formula	space group	system	measured	theory	volume [A^3/atom]
C6Cl2N2S4	P21/c	at 6 GPa	C6Cl2N2S4 (P21/c) at ambient pressure: volume = 16.90 Å³/atom (293 K, diffraction)	r2SCAN+D4	14